Computed values

Calculations on Mn$_{4}$Sb$_{2}$O$_{9}$ in P3c1 with r2SCAN+U yield a shear modulus of 64 GPa and a Young's modulus of 168 GPa.
Calculations on Ti$_{2}$AuB(010) in Cmcm with r2SCAN yield a work function of 4.85 eV.
Calculations on the (12-32) surface of SnTe in R3m with r2SCAN+rVV10 yield a surface energy of 0.40 J/m².
With r2SCAN, we obtain for NiPt$_{3}$Si$_{4}$ in P2$_{1}$/m a volume of 14.3 Å³ per atom.
Calculations on the (103) surface of Hf3C2 in Fddd with r2SCAN yield a surface energy of 2.06 J/m².
Calculations on the (001) surface of NiAu31Tl15GeAs4P28 in Pm with r2SCAN yield an adsorption energy of H by r2SCAN of 0.01 eV, an adsorption energy of CO by r2SCAN of -0.94 eV and an adsorption energy of H less that of CO by r2SCAN of 0.95 eV.
With r2SCAN, we obtain for LiCa$_{2}$Rh$_{2}$ in Immm a largest atomic moment of 0.52 μB, a magnetisation of 0.00 T, a size of the spin polarisation at Fermi level of 0.00 % and a lead of parallel spins over the best other order of -8 meV per magnetic atom.
Calculations on Ta$_{3}$O$_{6}$N(31$\bar{1}$) in Cc with r2SCAN+rVV10 yield a surface energy of 1.37 J/m².
With r2SCANh, we obtain for CaSn2Ru(SO4)6 in R3 a formation energy of -1.56 eV per atom.
With HSE06+D3, we obtain for HfSnS3 in P21/m a volume of 23.1 Å³ per atom. As measured, HfSnS3 (Pnma) has a volume of 23.42 Å³/atom (diffraction).
Calculations on La$_{3}$N$_{2}$F$_{2}$ in R$\bar{3}$m with r2SCAN+D4 yield a bulk modulus of 57 GPa.
Calculations on YTiO$_{2}$N in P2$_{1}$2$_{1}$2$_{1}$ with r2SCAN yield a shear modulus of 111 GPa and a Young's modulus of 280 GPa.